Computed values

Compound  Symmetry  Theory  Result  experiment
ZnBi2B2O7  #32  HSE06 hybrid DFT  a-axis lattice constant 10.852 Å; b lattice parameter 11.057 Å; lattice constant c 4.898 Å  a = 10.823, b = 11.016, c = 4.884 Å (293 K, diffraction, on the paper's own axes)
CsCl-type RuZr  -  r2SCAN meta-GGA  a-axis lattice constant 3.259 Å  a = 3.25 Å (CsCl type)
α-Ta2SrO6  -  PBE+D3  a-axis lattice constant 11.079 Å; b lattice parameter 7.653 Å; lattice constant c 5.623 Å  a = 11.013, b = 7.632, c = 5.621 Å (diffraction, on the paper's own axes)
D023 Al3Hf  #139  GGA-PBE  a-axis lattice constant 3.999 Å; lattice constant c 17.199 Å  a = 3.98 Å (ZrAl3 type (DO23), slightly Al-rich)
demicheleite-(I) (BiSI)  -  r2SCAN meta-GGA  a-axis lattice constant 8.787 Å; b lattice parameter 4.198 Å; lattice constant c 10.654 Å  a = 8.516, b = 4.176, c = 10.264 Å (powder, 300 K, synchrotron XRD, on the paper's own axes)
antifluorite Li2Se  #225  PBE+D3  a-axis lattice constant 5.857 Å  a = 6.02 Å (anti-fluorite, 298 K)
K2B4O7  #2  r2SCAN+D3  a-axis lattice constant 6.474 Å; b lattice parameter 9.510 Å; lattice constant c 10.355 Å; lattice angle α 89.48 °; interaxial angle β 77.23 °; γ 78.73 °  -
C15 NbCr2  Fd-3m  vdW-DF-cx  a-axis lattice constant 6.878 Å  a = 6.99 Å
akimotoite (MgSiO3)  -  PBE0  a-axis lattice constant 4.724 Å; lattice constant c 13.561 Å  a = 4.728, c = 13.559 Å (ilmenite type)
dhcp La  -  HSEsol  a-axis lattice constant 3.741 Å; lattice constant c 12.051 Å  a = 3.77 Å (hex, 298 K)
fergusonite NbSmO4  -  r2SCAN+rVV10  a-axis lattice constant 7.163 Å; b lattice parameter 11.142 Å; lattice constant c 5.130 Å; interaxial angle β 131.42 °  b = 11.18 Å (powder XRD, on the paper's own axes)
K2Si2O5  #9  r2SCANh  a-axis lattice constant 16.434 Å; b lattice parameter 11.242 Å; lattice constant c 9.946 Å; interaxial angle β 116.24 °  -